DFT results

With BEEF-vdW, we obtain for Sc2Pd2Ag (P4/mbm) a density of states within about 0.4 eV of the Fermi level of 0.734 states/eV per atom.
With M06-2X, we obtain for Be₃Hg₂Se₃Te₂ (Cm, no. 8) a computed band gap of 3.63 eV.
With PBEsol, we obtain for In substituting for Ta in Ta2O5 (Pmmn) (12.5% In) a lattice constant a of 3.866 Å, a lattice constant b of 13.18 Å, a lattice constant c of 3.890 Å, a mean distance from the doped site to its 6 nearest neighbours of 2.142 Å and a change in volume per atom of 2.713 %.
Calculations on the (001) face of Rh₃Zr₂Hf (Immm, no. 71) (d_slab = 14.9 Å) with r²SCAN yield a work function of 3.93 eV.
With HSE06, we obtain for a (101̄0) surface slab of GaF₃ (gallium fluoride) (thickness t ≈ 7 Å) a computed smallest direct gap of 6.471 eV.
Calculations on an atomically thin sheet of WAg₂Se₄ (I4̄2m, no. 121) (2 ML) with r²SCAN yield an ionization energy of 5.34 eV.
Experiment gives TiS2 (P-3m1) a band gap of 0.3 eV (give or take 0.1, an indirect gap, at an unstated temperature, by angle-resolved photoemission, on a nearly stoichiometric sample). Calculations on cubic titanium disulfide with HISS+SOC yield a computed widest gap near the Fermi level of 0.564 eV and a computed gap between filled and empty levels of 0.564 eV.
With rVV10, we obtain for a neutral sulfur vacancy defect (Vac(S)) (site 2 of 4) in TaHf₂S₄Se₂ (P3m1, no. 156) (relative to the pure elements, supercell of 36 atoms) a defect formation energy of 2.93 eV.
Calculations on the (010) face of Zr₃Hf₂ScN₆ (C2/m, no. 12) (d_slab = 14.4 Å) with HISS yield a density of states within about 0.2 eV of the Fermi level of 0.308 states/eV per atom.
With optB88-vdW, we obtain for the (110) face of YMg₂Sr (P4/mmm, no. 123) (d_slab = 11.1 Å) a density of states within about 0.2 eV of the Fermi level of 1.077 states/eV per atom.
Calculations on aluminum incorporated on the cadmium sublattice (Al(Cd)) in CdNaSb (P4/nmm, no. 129) (substituted fraction x = 1/8) with HSE06 yield a computed gap between filled and empty levels of 0.000 eV.
Calculations on CoMoSi (F4̄3m, no. 216) with PBEsol yield an elastic constant C12 of 164.0 GPa, an elastic constant C44 of 90.13 GPa, a largest spin moment on one atom of 0.313 μB, a Poisson's ratio (Hill average) of 0.323, a longitudinal speed of sound in a polycrystal of 6.838 km/s and a transverse speed of sound in a polycrystal of 3.497 km/s.
Calculations on the (10-11) surface of Co2Cu2Al (R-3m) (8.8 Å film) with r²SCAN yield a net moment of 0.61 μB/atom.
Calculations on the (100) face of BiSc₆Se₃ (P2₁/m, no. 11) (d_slab = 10.0 Å) with r2SCAN+rVV10 yield a density of states within about 0.2 eV of the Fermi level of 0.734 states/eV per atom.
With PBEsol, we obtain for the (110) face of NiRu₂Sc₃ (P4/mmm, no. 123) (d_slab = 9.0 Å) a work function of 4.06 eV.
Calculations on Si₆CSn₅ (C2, no. 5) with SevenNet-0 (machine-learned potential) yield a bulk modulus of 63 GPa.